Computed values

We ran HSE06 on Pb3ZnSTe2Se (Pm) (+1.2% uniaxial strain along [001]) and found that its calculated smallest direct gap is 1.268 eV, its energy relative to the unstrained cell is 0.364 meV/atom and its uniaxial stress, positive in tension is 0.305 GPa.
When ScGaO3 (scandium gallium oxide) (R32, no. 155) is calculated with r²SCAN, the calculated smallest direct gap is 4.662 eV.
When InAlS3 (indium aluminum sulfide) (C2/m, no. 12) is calculated with HSE06+D3(BJ), the calculated smallest direct gap is 2.537 eV, the shear modulus (Hill average) is 18.17 GPa, the Young's modulus (Hill average) is 46.58 GPa and the Poisson's ratio (Hill average) is 0.282.
When Mg2SiO4 (Fd-3m) (+3% biaxial strain in the (110) plane, other dimensions held) is calculated with CAM-B3LYP, the calculated smallest direct gap is 9.657 eV. Measurements on unstrained Mg2SiO4 (forsterite, Pnma) find a band gap of 8.7 eV (300 K, normal-incidence specular reflectance).
When NaAlZrO4 (sodium aluminum zirconium oxide) (I-4, no. 82) is calculated with HSE06, the calculated smallest direct gap is 5.856 eV and the hole mass (harmonic mean over directions) is 3.338 m_e.
When Au2S (gold sulfide) (Pn-3m, no. 224) is calculated with QSGW, the calculated smallest direct gap is 3.969 eV.
When Na7TaO6 (sodium tantalum oxide) (R3, no. 146) is calculated with LDA, the calculated smallest direct gap is 2.800 eV.
We ran HSE06 on rhombohedral Al4C3 (R-3m, no. 166) (uniaxial strain ε = -1.5% along [1-100]) and found that its calculated smallest direct gap is 2.894 eV.
When ordered Sc0.75Al0.25N (Pm-3m, no. 221) is calculated with HSE06, the calculated smallest direct gap is 1.451 eV.
When Pb4STe3 (C2/m) is calculated with r2SCAN+SOC, the calculated smallest direct gap is 0.221 eV.
When NaAgBr2 (R-3m) is calculated with TM, the calculated smallest direct gap is 2.529 eV.
When zinc-blende AlN (P = 6 GPa) is calculated with HSE06, the calculated smallest direct gap is 5.834 eV. In the lab, AlN (F-43m) shows a smallest direct gap of 5.93 eV (film, spectroscopic ellipsometry).
When InAl2PAs2 (I-4m2) is calculated with PBEsol, the calculated smallest direct gap is 1.166 eV.
When CaS2O6 (R3, no. 146) is calculated with DD-r2SCANH+SOC, the calculated smallest direct gap is 10.18 eV.
We ran r2SCANh on Sb2Se2Te (R-3m) (-1% uniaxial strain along [0001]) and found that its calculated smallest direct gap is 0.612 eV.
We ran r²SCAN on CsSrAs (cesium strontium arsenide) (P4/nmm, no. 129) and found that its calculated smallest direct gap is 1.589 eV.